Relaxed structures from a DFT study of Mg on Bi's site in SrBi2Ta2O9 (Cmc21)

They can include metastable forms and reference structures, such as a clean host or a free molecule. Learned potentials proposed many of the starting structures, and made any amorphous part.

A periodic cell (Bi15MgO72Sr8Ta16, charge +1), relaxed in r2SCAN with forces of up to 0.33 eV/Å left:
112
Lattice="0 0 -11.1166 0 11.1055 -5.5583 12.5713 -2.7764 0" pbc="T T T"
O 10.506 8.388 -15.535
O 1.698 8.349 -15.435
O 6.296 8.41 -15.123
O 8.651 4.569 -14.178
O 3.962 7.236 -14.179
O 0.007 6.705 -14.056
Ta 10.491 4.173 -14.022
Ta 2.105 6.952 -14.025
Sr 0.018 9.737 -14.006
Bi 5.085 9.563 -13.584
Bi 7.553 6.697 -13.505
O 10.472 2.68 -12.754
O 10.412 8.236 -12.755
O 2.139 5.488 -12.726
O 1.815 2.746 -12.631
O 10.855 5.492 -12.63
O 1.737 8.295 -12.646
O 6.292 5.289 -12.453
O 6.31 8.214 -12.332
O 4.788 2.856 -11.848
O 12.548 7.184 -11.353
O 8.6 1.037 -11.291
O 0.06 4.409 -11.314
O 8.619 6.508 -11.321
Sr 0.011 1.363 -11.216
Ta 10.433 1.37 -11.237
Ta 2.013 4.16 -11.229
Ta 10.486 6.929 -11.242
Sr 0.004 6.95 -11.243
O 3.957 9.322 -11.221
Ta 2.119 9.702 -11.245
O 4.059 3.937 -11.107
Bi 7.517 -1.173 -10.7
Bi 4.987 7.178 -10.713
Bi 7.62 4.365 -10.646
Mg 5.265 1.534 -10.379
O 10.491 2.856 -9.986
O 10.435 8.412 -9.955
O 2.02 0.02 -9.942
O 10.897 0.052 -9.862
O 1.679 2.799 -9.864
O 2.18 5.591 -9.947
O 10.918 5.605 -9.86
O 1.673 8.344 -9.872
O 6.289 5.658 -9.55
O 6.235 0.05 -9.482
O 6.302 8.444 -9.546
O 6.45 2.877 -9.448
O 3.988 1.683 -8.781
O 8.633 -1.031 -8.612
O 8.671 4.601 -8.633
O 3.953 7.36 -8.577
Ta 10.486 -1.389 -8.467
O 0.003 1.16 -8.471
Ta 2.171 1.39 -8.495
Ta 10.524 4.17 -8.463
O 0.016 6.652 -8.532
Ta 2.111 6.955 -8.456
Sr 0.022 9.736 -8.455
Sr 0.011 4.129 -8.406
Bi 5.139 4.005 -8.077
Bi 7.55 1.235 -7.958
Bi 7.557 6.835 -7.965
Bi 5.024 9.627 -7.936
O 2.183 -0.065 -7.17
O 10.422 2.688 -7.203
O 2.156 5.486 -7.16
O 10.395 8.237 -7.201
O 10.828 -0.064 -7.073
O 1.824 2.719 -7.09
O 10.896 5.481 -7.078
O 1.697 8.273 -7.087
O 6.296 -0.137 -6.777
O 6.31 5.476 -6.821
O 6.312 8.302 -6.783
O 6.321 2.693 -6.739
O -0.001 4.364 -5.799
O 8.634 6.499 -5.768
O 12.563 7.174 -5.806
O 3.946 9.334 -5.782
O 8.616 0.999 -5.719
Sr 0.02 1.388 -5.707
Ta 10.466 1.364 -5.682
Ta 2.135 4.136 -5.68
Sr 0.017 6.899 -5.659
Ta 10.49 6.912 -5.685
Ta 2.09 9.702 -5.693
O 3.973 3.779 -5.58
Bi 7.527 -1.255 -5.279
Bi 5.032 1.606 -5.165
Bi 7.567 4.358 -5.208
Bi 5.012 7.153 -5.237
O 2.007 0.039 -4.382
O 10.504 2.839 -4.41
O 2.055 5.586 -4.379
O 10.884 0.036 -4.292
O 1.648 2.794 -4.303
O 10.911 5.591 -4.304
O 6.318 0.077 -4.012
O 6.237 5.633 -4.043
O 6.271 2.898 -3.85
O 3.936 1.701 -3.151
O 12.539 -1.611 -2.888
Ta 10.518 -1.377 -2.892
O 8.628 -0.878 -2.917
Ta 2.122 1.399 -2.917
Sr 0.007 4.182 -2.911
Bi 4.927 4.184 -2.648
Bi 7.615 1.025 -2.497
O 2.127 -0.075 -1.626
O 10.879 -0.038 -1.493
O 6.199 0.079 -1.18

A periodic cell (Bi15MgO72Sr8Ta16, charge +1), relaxed in r2SCAN with forces of up to 0.28 eV/Å left:
112
Lattice="0 0 -11.1166 0 11.1055 -5.5583 12.5713 -2.7764 0" pbc="T T T"
O 10.502 8.389 -15.544
O 1.71 8.336 -15.407
O 6.345 8.439 -15.061
O 8.625 4.414 -14.073
O 3.97 7.333 -14.103
Ta 10.517 4.178 -14.015
O 0.025 6.675 -14.028
Ta 2.132 6.927 -13.993
Sr 0.041 9.719 -13.994
Bi 7.536 6.75 -13.498
Bi 5.002 9.578 -13.458
Bi 5.017 3.877 -13.379
O 10.465 2.65 -12.78
O 10.43 8.201 -12.763
O 2.21 5.423 -12.722
O 1.685 2.708 -12.617
O 10.869 5.475 -12.61
O 1.724 8.247 -12.623
O 6.292 5.452 -12.251
O 6.301 8.21 -12.343
O 6.31 2.58 -12.2
O 8.629 1.035 -11.447
O 3.97 9.294 -11.369
O 12.569 1.624 -11.306
O 0.049 9.948 -11.344
Sr 0.006 1.349 -11.205
Ta 10.52 1.368 -11.226
O 3.965 3.548 -11.232
Ta 2.144 4.089 -11.221
O 8.644 6.578 -11.234
Sr 0.033 6.92 -11.218
Ta 10.497 6.911 -11.218
Ta 2.118 9.701 -11.245
Bi 5.079 7.078 -10.816
Bi 7.57 -1.156 -10.554
Bi 7.637 4.39 -10.623
Mg 5.232 1.936 -10.438
O 10.436 2.853 -9.978
O 2.16 5.574 -9.956
O 10.552 8.393 -9.982
O 2.043 0.028 -9.95
O 10.848 0.039 -9.849
O 1.639 2.792 -9.843
O 10.941 5.58 -9.848
O 1.749 8.355 -9.849
O 6.237 0.249 -9.693
O 6.288 8.412 -9.56
O 6.304 5.7 -9.507
O 6.445 3.023 -9.342
O 3.991 1.761 -8.755
O 8.614 -1.075 -8.645
O 12.543 -1.631 -8.482
Ta 2.197 1.398 -8.493
O 8.685 4.645 -8.534
O 0.029 6.646 -8.537
Ta 2.082 6.907 -8.456
O 3.969 7.258 -8.496
Ta 10.517 -1.417 -8.444
Sr 0.01 4.121 -8.409
Ta 10.505 4.165 -8.441
Sr 0.028 9.713 -8.437
Bi 7.436 1.32 -7.973
Bi 5.101 4.136 -7.974
Bi 7.564 6.866 -7.954
Bi 4.823 9.295 -8.026
O 2.199 -0.095 -7.208
O 10.44 2.664 -7.201
O 2.133 5.444 -7.179
O 10.435 8.208 -7.217
O 10.81 -0.091 -7.055
O 1.796 2.687 -7.075
O 1.713 8.246 -7.077
O 10.923 5.46 -7.05
O 6.31 5.522 -6.757
O 6.264 8.299 -6.778
O 6.25 -0.065 -6.74
O 6.271 2.742 -6.708
O 0.021 4.366 -5.802
O 8.642 6.541 -5.756
O 3.95 9.303 -5.791
O 0.01 9.926 -5.775
O 8.621 0.985 -5.664
Sr 0.031 1.374 -5.672
Ta 10.461 1.358 -5.667
O 3.971 3.804 -5.674
Ta 2.097 4.135 -5.661
Ta 10.494 6.921 -5.693
Ta 2.096 9.683 -5.667
Sr 0.024 6.898 -5.637
Bi 7.615 -1.235 -5.176
Bi 4.933 1.74 -5.165
Bi 7.561 4.387 -5.168
Bi 5.054 7.136 -5.134
O 2.154 0.058 -4.403
O 10.517 2.843 -4.414
O 2.087 5.601 -4.384
O 10.944 0.043 -4.291
O 1.68 2.795 -4.301
O 10.882 5.585 -4.277
O 6.182 0.054 -4.047
O 6.306 5.667 -3.962
O 6.324 2.872 -3.917
O 8.683 -1.017 -3.152
O 0.031 1.117 -2.952
O 3.919 1.855 -3.011
Ta 10.5 -1.377 -2.91
Ta 2.089 1.379 -2.885
Sr 0.02 4.16 -2.871
O 6.294 0.072 -2.576
Bi 7.797 1.667 -2.35
O 2.143 -0.107 -1.63
O 10.887 -0.091 -1.502

A periodic cell (Bi15MgO72Sr8Ta16, charge +1), relaxed in r2SCAN with forces of up to 0.23 eV/Å left:
112
Lattice="0 0 -11.1166 0 11.1055 -5.5583 12.5713 -2.7764 0" pbc="T T T"
O 10.601 8.327 -15.556
O 1.67 8.321 -15.445
O 6.276 8.582 -15.12
O 3.949 7.298 -14.206
O 8.634 4.573 -14.139
O 12.561 3.88 -14.004
Ta 10.485 4.153 -14.021
Ta 2.109 6.923 -14.033
Sr 0.019 9.719 -14.037
Bi 7.557 6.783 -13.461
Bi 5.013 3.937 -13.401
Bi 4.973 9.642 -13.419
O 10.32 2.643 -12.764
O 10.345 8.217 -12.802
O 1.663 2.729 -12.657
O 2.178 5.444 -12.733
O 1.741 8.267 -12.662
O 10.867 5.483 -12.647
O 6.283 5.468 -12.284
O 6.277 8.261 -12.347
O 6.26 2.645 -12.212
O 0.016 9.975 -11.39
O 8.623 0.697 -11.321
Sr 0.004 1.323 -11.268
Ta 10.512 1.331 -11.261
O 12.511 1.648 -11.34
O 8.623 6.555 -11.307
Sr 0.032 6.928 -11.253
Ta 10.483 6.922 -11.267
O 3.964 9.361 -11.33
Ta 2.096 9.718 -11.271
O 3.931 3.587 -11.243
Ta 2.12 4.098 -11.247
Bi 7.263 -0.976 -10.699
Bi 7.6 4.395 -10.688
Bi 5.074 7.147 -10.735
Mg 5.193 1.973 -10.501
O 1.982 0.009 -9.96
O 10.339 2.799 -9.989
O 2.127 5.569 -9.968
O 10.495 8.384 -9.997
O 10.923 0.013 -9.887
O 1.587 2.783 -9.888
O 10.91 5.574 -9.906
O 1.717 8.351 -9.893
O 6.131 0.324 -9.569
O 6.314 5.718 -9.534
O 6.313 8.468 -9.523
O 6.428 3.035 -9.365
O 8.597 -1.148 -9
O 3.948 1.787 -8.812
O 12.555 3.867 -8.589
O 8.678 4.686 -8.557
Ta 10.496 -1.421 -8.53
Ta 2.171 1.404 -8.534
Ta 10.51 4.154 -8.49
Ta 2.122 6.936 -8.486
O 3.969 7.297 -8.525
Sr 0.013 9.709 -8.48
O 12.502 -1.623 -8.438
Sr 12.565 1.354 -8.435
Bi 7.42 1.412 -7.985
Bi 5.1 4.165 -7.984
Bi 7.676 6.796 -7.954
Bi 5.059 9.569 -7.976
O 2.204 -0.077 -7.225
O 10.409 2.682 -7.21
O 2.096 5.471 -7.191
O 10.421 8.211 -7.229
O 10.639 -0.089 -7.119
O 1.783 2.702 -7.115
O 10.923 5.457 -7.104
O 1.694 8.249 -7.11
O 6.244 -0.022 -6.783
O 6.311 5.567 -6.787
O 6.257 2.762 -6.725
O 6.511 8.443 -6.651
O 12.537 1.534 -5.841
O 8.668 6.501 -5.801
O 3.942 9.31 -5.79
O 0.011 9.909 -5.849
Sr 12.558 -1.371 -5.715
Ta 10.417 1.364 -5.692
O 3.963 3.836 -5.709
Ta 2.107 4.126 -5.703
Sr 0.013 6.865 -5.689
Ta 10.532 6.878 -5.714
Ta 2.095 9.668 -5.706
O 8.559 1.073 -5.644
Bi 5.049 7.171 -5.162
Bi 7.554 -1.108 -5.144
Bi 4.988 1.662 -5.135
Bi 7.565 4.415 -5.128
O 2.108 0.054 -4.414
O 10.508 2.828 -4.413
O 2.013 5.579 -4.403
O 10.869 0.015 -4.338
O 1.683 2.787 -4.337
O 10.913 5.545 -4.324
O 6.295 5.742 -3.983
O 6.232 0.136 -3.941
O 6.304 2.903 -3.911
O 8.627 -1.004 -3.051
O 0.003 1.121 -2.977
O 3.926 1.8 -3.007
Ta 10.467 -1.392 -2.926
Ta 2.079 1.385 -2.913
Sr 12.568 1.368 -2.932
Bi 7.482 1.326 -2.401
O 2.132 -0.09 -1.64
O 10.895 -0.079 -1.551
O 6.229 -0.054 -1.22

A periodic cell (Bi15MgO72Sr8Ta16, charge +3), relaxed in r2SCAN with forces of up to 0.23 eV/Å left:
112
Lattice="0 0 -11.1166 0 11.1055 -5.5583 12.5713 -2.7764 0" pbc="T T T"
O 10.338 8.438 -15.529
O 1.703 8.355 -15.447
O 6.31 8.369 -15.089
O 8.639 4.579 -14.17
O 0 6.692 -14.109
O 3.963 7.25 -14.142
Ta 10.493 4.182 -14.032
Ta 2.085 6.944 -14.041
Sr 0.027 9.737 -14.027
Bi 4.954 4.177 -13.715
Bi 7.573 6.694 -13.514
Bi 4.976 9.402 -13.527
O 10.483 2.699 -12.766
O 10.306 8.293 -12.761
O 2.131 5.497 -12.735
O 10.859 5.523 -12.661
O 1.709 8.307 -12.674
O 1.823 2.764 -12.638
O 6.325 5.297 -12.432
O 6.305 8.164 -12.282
O 4.905 2.937 -11.725
O 12.529 7.232 -11.377
O 8.619 1 -11.321
O 0.075 4.431 -11.305
O 8.624 6.442 -11.296
Sr 0.001 6.965 -11.261
Ta 10.499 6.964 -11.261
O 3.941 9.271 -11.287
Ta 2.116 9.712 -11.266
Sr 0.016 1.388 -11.244
Ta 10.442 1.386 -11.244
Ta 2.018 4.175 -11.237
O 4.073 3.976 -11.063
Bi 7.5 -1.218 -10.716
Bi 7.709 4.402 -10.679
Bi 4.972 7.061 -10.673
Mg 5.329 1.438 -10.431
O 10.462 2.886 -10.009
O 2.208 5.615 -9.952
O 10.401 8.424 -9.958
O 2.018 0.038 -9.944
O 10.935 0.073 -9.889
O 1.681 2.799 -9.872
O 10.936 5.635 -9.89
O 1.672 8.379 -9.887
O 6.286 5.548 -9.542
O 6.28 8.376 -9.534
O 6.213 -0.023 -9.413
O 6.691 2.628 -9.32
O 4.028 1.683 -8.809
O 8.644 -0.642 -8.558
O 8.69 4.655 -8.632
O 0.035 6.698 -8.59
O 3.952 7.394 -8.552
O 12.503 -1.633 -8.503
Ta 10.54 -1.34 -8.472
Ta 2.221 1.408 -8.522
Ta 10.548 4.217 -8.485
Ta 2.087 6.981 -8.471
Sr 0.01 9.776 -8.465
Sr 0.038 4.175 -8.439
Bi 5.208 3.925 -8.039
Bi 7.368 1.052 -7.897
Bi 7.591 6.76 -7.913
Bi 4.988 9.55 -7.891
O 2.174 -0.04 -7.187
O 10.544 2.747 -7.233
O 2.106 5.511 -7.17
O 10.422 8.268 -7.197
O 10.911 -0.034 -7.087
O 1.797 2.737 -7.121
O 10.907 5.531 -7.1
O 1.67 8.309 -7.099
O 6.303 5.423 -6.797
O 6.201 -0.231 -6.704
O 6.336 2.566 -6.718
O 6.325 8.292 -6.737
O 8.612 1.114 -6.136
O 12.536 1.601 -5.75
O 8.625 6.471 -5.796
O 3.933 9.337 -5.789
Sr 0.037 1.418 -5.695
Ta 10.521 1.409 -5.742
O 4.011 3.798 -5.707
Ta 2.183 4.143 -5.711
Sr 0.009 6.925 -5.679
Ta 10.484 6.941 -5.677
O 12.529 7.208 -5.744
Ta 2.079 9.71 -5.694
Bi 7.466 -1.388 -5.219
Bi 5.032 7.104 -5.213
Bi 5.022 1.533 -5.061
Bi 7.6 4.317 -5.148
O 2.056 0.056 -4.397
O 10.413 2.861 -4.446
O 2.103 5.592 -4.4
O 10.718 0.072 -4.33
O 1.706 2.816 -4.328
O 10.888 5.61 -4.311
O 6.332 0.049 -3.981
O 6.246 5.611 -4.014
O 6.267 2.889 -3.834
O 3.95 1.706 -3.081
O 12.53 -1.548 -2.969
Ta 10.483 -1.357 -2.894
Ta 2.116 1.409 -2.922
Sr 0.002 4.167 -2.938
O 8.586 -0.918 -2.824
Bi 7.604 0.992 -2.407
O 2.067 -0.053 -1.626
O 10.897 -0.01 -1.524
O 6.17 0.087 -1.056

A periodic cell (Bi15MgO72Sr8Ta16, charge +3), relaxed in r2SCAN with forces of up to 0.44 eV/Å left:
112
Lattice="0 0 -11.1166 0 11.1055 -5.5583 12.5713 -2.7764 0" pbc="T T T"
O 10.516 8.331 -15.498
O 1.712 8.332 -15.417
O 6.333 8.45 -15.079
O 8.637 4.483 -14.174
O 3.971 7.335 -14.157
Ta 10.488 4.152 -13.997
O 0.061 6.674 -13.991
Ta 2.114 6.913 -14.002
Sr 0.024 9.694 -14.011
Bi 7.502 6.744 -13.572
Bi 5.033 9.601 -13.565
Bi 4.902 3.944 -13.494
O 2.318 5.392 -12.759
O 10.449 2.687 -12.695
O 10.292 8.205 -12.719
O 1.689 2.678 -12.642
O 10.884 5.486 -12.641
O 1.752 8.236 -12.609
O 6.615 2.847 -12.361
O 6.221 5.419 -12.307
O 6.278 8.212 -12.346
O 6.196 1.546 -12.103
O 3.979 3.442 -11.366
O 0.111 4.367 -11.338
Sr 0.012 6.874 -11.25
O 12.528 7.171 -11.341
O 3.961 9.322 -11.253
Sr 12.568 -1.442 -11.233
Ta 10.461 1.324 -11.211
Ta 2.128 4.075 -11.232
O 8.62 6.295 -11.246
Ta 10.508 6.88 -11.234
Ta 2.106 9.678 -11.239
O 8.659 1.009 -10.995
Bi 4.94 7.158 -10.828
Bi 7.429 4.467 -10.653
Bi 7.565 -1.048 -10.634
Mg 5.01 1.83 -10.386
O 2.23 5.573 -9.959
O 1.99 0.023 -9.942
O 10.954 -0.025 -9.851
O 10.649 2.776 -9.917
O 10.943 5.541 -9.858
O 1.657 8.332 -9.866
O 10.418 8.335 -9.944
O 1.672 2.765 -9.841
O 6.14 0.196 -9.588
O 6.237 8.44 -9.615
O 6.348 2.981 -9.453
O 6.19 5.731 -9.521
O 8.602 -1.071 -8.757
O 8.635 4.464 -8.8
O 3.956 1.732 -8.658
O 3.935 7.462 -8.566
Ta 10.488 -1.429 -8.46
Sr 12.569 1.326 -8.45
Ta 2.143 1.373 -8.464
Ta 10.505 4.128 -8.486
O 0.035 6.647 -8.456
Ta 2.049 6.912 -8.459
O 12.503 -1.645 -8.379
Sr 0.002 9.703 -8.432
Bi 7.412 1.353 -8.128
Bi 4.858 9.374 -8.075
Bi 4.992 4.084 -7.89
Bi 7.511 6.885 -7.92
O 2.148 -0.125 -7.19
O 2.193 5.441 -7.196
O 10.397 8.238 -7.174
O 1.752 2.686 -7.071
O 10.36 2.696 -7.148
O 10.803 5.457 -7.097
O 1.725 8.242 -7.071
O 10.648 -0.071 -7.042
O 6.309 -0.094 -6.818
O 6.241 2.686 -6.784
O 6.27 5.501 -6.781
O 6.26 8.319 -6.845
O 12.557 1.586 -5.836
O 8.595 6.547 -5.751
O 12.554 7.113 -5.813
O 3.951 9.324 -5.787
Sr -0.001 1.363 -5.68
Ta 10.504 1.363 -5.662
O 3.965 3.753 -5.714
Ta 2.098 4.117 -5.672
Ta 10.474 6.893 -5.682
Ta 2.087 9.678 -5.678
Sr 0.007 6.914 -5.643
Bi 7.492 -1.278 -5.28
O 8.615 1.14 -5.265
Bi 4.978 1.573 -5.2
Bi 7.544 4.407 -5.193
Bi 4.991 7.189 -5.135
O 2.075 0.038 -4.4
O 2.082 5.587 -4.404
O 10.946 0.006 -4.295
O 1.658 2.793 -4.308
O 10.616 2.803 -4.341
O 10.89 5.549 -4.304
O 6.302 0.091 -4.006
O 6.315 2.824 -3.978
O 6.238 5.642 -3.964
O 8.636 -0.93 -3.086
Bi 7.872 1.282 -3.138
O 3.926 1.836 -3.052
O 12.548 -1.67 -2.934
Ta 10.484 -1.403 -2.911
Ta 2.082 1.374 -2.897
Sr 0.003 4.148 -2.854
O 2.136 -0.113 -1.639
O 10.82 -0.065 -1.503

A periodic cell (Bi15MgO72Sr8Ta16, charge +3), relaxed in HSE06 with forces of up to 0.30 eV/Å left:
112
Lattice="0 0 -11.1166 0 11.1055 -5.5583 12.5713 -2.7764 0" pbc="T T T"
O 10.455 8.361 -15.514
O 1.71 8.315 -15.43
O 6.301 8.506 -15.087
O 12.564 3.908 -14.055
O 3.951 7.361 -14.092
O 8.594 4.217 -13.955
Ta 10.556 4.167 -13.999
Ta 2.127 6.945 -13.997
Sr 0.027 9.728 -14.011
Bi 7.503 6.708 -13.467
Bi 4.96 9.594 -13.502
Bi 4.893 3.913 -13.251
O 1.665 2.714 -12.655
O 10.53 2.66 -12.735
O 2.191 5.472 -12.695
O 1.667 8.272 -12.656
O 10.417 8.25 -12.728
O 10.84 5.496 -12.632
O 6.276 8.219 -12.385
O 6.23 2.564 -12.274
O 6.231 5.461 -12.285
O 3.903 9.303 -11.434
O 8.626 1.172 -11.286
O 3.919 3.552 -11.292
O 0.056 4.383 -11.306
O 8.631 6.602 -11.26
O 12.569 7.186 -11.335
Sr 0.009 1.351 -11.188
Ta 10.452 1.379 -11.196
Ta 2.056 4.12 -11.211
Sr 0.009 6.916 -11.228
Ta 10.485 6.929 -11.219
Ta 2.071 9.708 -11.249
Bi 5.002 7.121 -10.816
Bi 7.599 4.453 -10.568
Bi 7.567 -1.071 -10.493
Mg 5.203 1.933 -10.439
O 2.037 0.002 -9.921
O 10.87 0.019 -9.87
O 1.641 2.774 -9.857
O 10.546 2.838 -9.928
O 2.207 5.554 -9.907
O 10.923 5.574 -9.861
O 1.709 8.335 -9.887
O 10.468 8.374 -9.939
O 6.214 0.275 -9.651
O 6.168 8.569 -9.748
O 6.267 5.771 -9.525
O 6.382 3.094 -9.369
O 3.965 1.762 -8.747
O 8.618 -1.029 -8.638
O 12.514 -1.636 -8.501
Ta 2.186 1.408 -8.496
O 8.691 4.59 -8.54
O 0.079 6.67 -8.533
O 3.937 7.456 -8.537
Ta 10.531 -1.404 -8.444
Sr 12.562 1.354 -8.43
Ta 10.518 4.186 -8.443
Ta 2.046 6.928 -8.443
Sr 0.038 9.701 -8.449
Bi 5.085 4.143 -8.013
Bi 4.889 9.297 -8.024
Bi 7.425 1.332 -7.942
Bi 7.614 6.862 -7.902
O 2.127 -0.043 -7.169
O 10.552 2.711 -7.17
O 10.508 8.215 -7.185
O 10.833 -0.064 -7.068
O 1.764 2.724 -7.104
O 2.178 5.495 -7.122
O 10.945 5.475 -7.073
O 1.679 8.275 -7.086
O 6.193 2.721 -6.752
O 6.348 5.453 -6.806
O 6.23 8.196 -6.843
O 6.29 -0.144 -6.745
O 8.61 1.113 -5.853
O 8.653 6.533 -5.867
O 3.917 9.313 -5.843
Sr 0.028 1.379 -5.721
Ta 10.422 1.374 -5.692
Ta 2.047 4.135 -5.656
O 0.041 4.325 -5.736
Ta 10.518 6.933 -5.685
O 12.544 7.122 -5.695
Ta 2.086 9.685 -5.669
O 3.922 3.659 -5.598
Sr 0.006 6.895 -5.643
Bi 7.549 -1.386 -5.447
Bi 7.569 4.453 -5.251
Bi 4.95 1.833 -5.157
Bi 5.069 7.176 -5.107
O 2.085 0.02 -4.354
O 10.509 2.792 -4.379
O 10.753 0.008 -4.285
O 1.66 2.746 -4.293
O 10.774 5.545 -4.284
O 2.085 5.564 -4.342
O 6.343 2.904 -3.955
O 6.388 5.734 -4.044
O 6.997 0.066 -3.684
O 12.515 -1.631 -2.959
O 8.491 -1.502 -3.012
O 3.938 1.776 -2.963
Ta 10.629 -1.401 -2.894
Ta 2.132 1.395 -2.884
Sr 12.564 1.395 -2.881
O 7.497 -0.648 -2.556
Bi 7.826 2.075 -2.463
O 2.022 -0.074 -1.6
O 10.773 -0.081 -1.515

A periodic cell (Bi15MgO72Sr8Ta16, charge +2, net moment 1 μB), relaxed in HSE06:
112
Lattice="0 0 -11.1166 0 11.1055 -5.5583 12.5713 -2.7764 0" pbc="T T T"
O 10.52 8.371 -15.487
O 1.706 8.355 -15.432
O 6.224 8.632 -15.26
O 3.941 7.301 -14.191
O 8.653 4.515 -14.073
O 0.032 6.701 -14.09
Ta 10.482 4.156 -14.001
Ta 2.06 6.934 -14.015
Sr 12.548 6.892 -14.008
Bi 5.059 4.037 -13.533
Bi 7.579 6.739 -13.385
Bi 4.959 9.502 -13.344
O 1.679 2.718 -12.653
O 10.562 2.708 -12.714
O 2.148 5.463 -12.729
O 10.477 8.264 -12.739
O 10.894 5.503 -12.65
O 1.71 8.25 -12.646
O 6.286 2.69 -12.41
O 6.313 5.42 -12.3
O 6.246 8.159 -12.331
O 3.926 3.602 -11.363
O 3.928 9.299 -11.358
Sr 12.552 -1.402 -11.274
O 8.659 1.08 -11.343
O 0.062 4.351 -11.251
O 8.658 6.585 -11.342
O 0.026 9.96 -11.343
Ta 10.489 1.361 -11.222
Ta 2.118 4.134 -11.237
Sr 0.007 6.894 -11.229
Ta 10.504 6.934 -11.249
Ta 2.057 9.701 -11.228
Bi 7.564 -1.577 -11.078
Mg 5.176 2.103 -10.932
Bi 7.586 4.302 -10.688
Bi 5.016 7.108 -10.681
O 2.112 0.041 -9.964
O 10.876 -0.006 -9.861
O 10.502 2.816 -9.94
O 2.194 5.585 -9.946
O 10.918 5.584 -9.887
O 1.695 8.344 -9.877
O 10.509 8.364 -9.941
O 1.768 2.772 -9.833
O 6.319 2.975 -9.564
O 6.24 8.444 -9.576
O 6.303 5.655 -9.531
O 4.841 0.827 -9.359
O 8.555 -1.057 -8.567
O 8.685 4.584 -8.583
O 0.026 6.676 -8.559
Ta 10.336 -1.369 -8.47
O 0.041 1.115 -8.495
Ta 1.889 1.335 -8.475
Sr 0.003 4.174 -8.456
Ta 10.528 4.185 -8.468
O 3.931 7.399 -8.514
Sr 0.009 9.739 -8.451
O 4.107 1.381 -8.43
Ta 2.087 6.945 -8.449
Bi 5.227 4.087 -8.013
Bi 7.651 6.721 -7.99
Bi 4.951 9.509 -7.902
Bi 7.588 1.242 -7.747
O 2.123 -0.118 -7.206
O 10.504 2.731 -7.184
O 2.097 5.476 -7.172
O 10.556 8.282 -7.156
O 10.854 -0.063 -7.116
O 1.832 2.692 -7.098
O 10.901 5.516 -7.089
O 1.649 8.27 -7.097
O 6.286 -0.141 -6.801
O 6.352 2.71 -6.757
O 6.395 5.442 -6.837
O 6.366 8.252 -6.843
O 8.64 1.099 -5.891
O 3.896 9.247 -5.874
O 12.542 1.565 -5.791
O 8.655 6.708 -5.842
Ta 10.543 1.386 -5.691
O 3.975 3.823 -5.656
Ta 2.165 4.135 -5.677
Sr 0.018 6.9 -5.667
Ta 10.518 6.923 -5.67
Ta 2.072 9.694 -5.689
O 0.018 9.95 -5.739
Sr 12.544 -1.385 -5.644
Bi 5.013 1.624 -5.08
Bi 7.538 4.369 -5.112
Bi 4.967 7.147 -5.062
Bi 7.492 -1.213 -5.041
O 2.102 0.042 -4.405
O 10.502 2.812 -4.382
O 2.06 5.59 -4.399
O 10.797 0.023 -4.32
O 1.675 2.802 -4.332
O 10.863 5.56 -4.319
O 6.284 2.959 -4.006
O 6.306 5.721 -3.979
O 6.277 0.14 -3.949
O 3.924 1.793 -3.052
O 0.008 1.167 -3
Ta 10.483 -1.388 -2.895
O 8.618 -1.138 -2.925
Ta 2.08 1.409 -2.903
Sr 0.008 4.158 -2.889
Bi 7.519 1.198 -2.227
O 2.101 -0.075 -1.639
O 10.876 -0.038 -1.533
O 6.291 -0.128 -1.001
